Calculated properties

At the HSE level, CrNi3S6 (R-3) (on the lattice of CrMn3S6) shows a largest atomic spin magnetic moment of 2.558 Bohr magnetons.
At the r²SCAN level, Ba2UMnS6 (Fm-3m) (+0.5% uniaxial strain parallel to [110]) shows a largest atomic spin magnetic moment of 4.164 Bohr magnetons, an energy difference ΔE with respect to the unstrained lattice of 0.130 meV/atom and a tension-positive uniaxial stress of 0.358 GPa.
At the HSE level, LiLu2FeO6 (R-3) (moments aligned in the same direction) shows a largest atomic spin magnetic moment of 2.653 Bohr magnetons.
According to HSE06+D3(BJ), VSn2S4Se2 (Cm) (AFM, alternating (001) planes) has a largest atomic spin magnetic moment of 1.178 Bohr magnetons.
According to r²SCAN, TiMnFe2Ir2Al2 (P-4m2) (P-4m2 atomic arrangement with 100% mixed pairs) (remark: doubtful) has a largest atomic spin magnetic moment of 2.986 Bohr magnetons.
At the HSE level, Fe3Co6Ni2Pd4 (Cm) (Cm atomic arrangement with 33% mixed pairs) shows a largest atomic spin magnetic moment of 3.295 Bohr magnetons.
According to GGA-PBEsol, Mg2CrTaN4 (P2/m) (+0.75% uniaxial strain parallel to [100]) has a largest atomic spin magnetic moment of 2.424 Bohr magnetons, an energy difference ΔE with respect to the unstrained lattice of 0.660 meV/atom and a tension-positive uniaxial stress of 3.036 GPa.
At the r²SCAN level, Ti2Si2O7 (C2/m) (+2.25% uniaxial strain parallel to [010]) (remark: doubtful: it relaxed to a cell whose proportions differ from the given one's by over 8%) shows a largest atomic spin magnetic moment of 0.904 Bohr magnetons, an energy difference ΔE with respect to the unstrained lattice of 2.000 meV/atom and a tension-positive uniaxial stress of 2.804 GPa.
At the HSE level, Fe7InN2 (P4/mmm) shows a largest atomic spin magnetic moment of 3.017 Bohr magnetons.
According to rev-vdW-DF2, SeO4 (C2/c) (remark: not the ground state) has a largest atomic spin magnetic moment of 0.458 Bohr magnetons.
At the MS1 level, CaRuO4 (I41/a) (remark: not the ground state) shows a largest atomic spin magnetic moment of 1.072 Bohr magnetons.
According to HSE, Pb4Fe3O8Cl (P4/mmm) (at 12 GPa) has a largest atomic spin magnetic moment of 4.140 Bohr magnetons. In experiments on Pb4Fe3O8Cl (P4/mmm) at ambient pressure, the ordered moment is 3.94 μB (for Fe, 10 K, neutron powder diffraction).
At the GGA-PBEsol level, Cs2LiCrH6 (P-3m1) (using the Rb2LiCrH6 cell parameters) shows a largest atomic spin magnetic moment of 2.852 Bohr magnetons, a MAE per atom (> 0 for easy axis) of -0.004 meV/atom, a K_MCA (> 0 for an easy axis) of -0.043 MJ/m³ and an orbital magnetic moment of the most magnetic element of -0.024 Bohr magnetons.
At the r²SCAN level, MnTiVSe4 (Cm) (spins up-down-up-down) shows a largest atomic spin magnetic moment of 4.320 Bohr magnetons.
According to SCAN+rVV10, Cs2Rh2NiS4 (Cmcm) has a largest atomic spin magnetic moment of 0.755 Bohr magnetons.
According to HSE, CuZnS2O8 (C2/m) (+2.25% biaxial strain in the (001) plane) has a largest atomic spin magnetic moment of 0.817 Bohr magnetons, an energy difference ΔE with respect to the unstrained lattice of 6.024 meV/atom and a ⟨σ∥⟩ (tension positive) of 3.674 GPa.
According to r²SCAN, LiFeBr2I2 (C2) (+1.5% biaxial strain parallel to (001), zero out-of-plane strain) has a largest atomic spin magnetic moment of 3.806 Bohr magnetons, an energy difference ΔE with respect to the unstrained lattice of 0.883 meV/atom and a ⟨σ∥⟩ (tension positive) of 0.248 GPa.
According to HSE, PuIn2 (Cmmm) (+2.25% biaxial strain parallel to (100)) (remark: not the ground state; doubtful: the result may have an error that comes from the set-up or the analysis) has a largest atomic spin magnetic moment of 5.039 Bohr magnetons.
At the vdW-DF-cx level, CdLa2MnO6 (R-3) shows a largest atomic spin magnetic moment of 2.593 Bohr magnetons.
According to r²SCAN, Au3Ag4Co2In3 (P3m1) has a largest atomic spin magnetic moment of 1.927 Bohr magnetons.
According to GGA-PBEsol, MgVO2 (C2/m) (remark: doubtful: differences from other cells or methods may come from unequal k-meshes, smearings or other settings) has a largest atomic spin magnetic moment of 1.955 Bohr magnetons.
At the PBEsol+U level, Ca3NiMnO6 (R-3c) (-3.6% biaxial strain parallel to (11-20)) (remark: not the ground state) shows a largest atomic spin magnetic moment of 2.991 Bohr magnetons. When unstrained Ca3NiMnO6 (R-3c) is measured, the ordered moment is 2.2 μB (for Mn, neutron powder diffraction).
According to PBEsol+U, EuI2 (europium(II) iodide) (Pnma) has a largest atomic spin magnetic moment of 6.756 Bohr magnetons.
According to DD-r2SCANH, RaMnTeO6 (P312) (at a pressure of 4 GPa) has a largest atomic spin magnetic moment of 2.930 Bohr magnetons.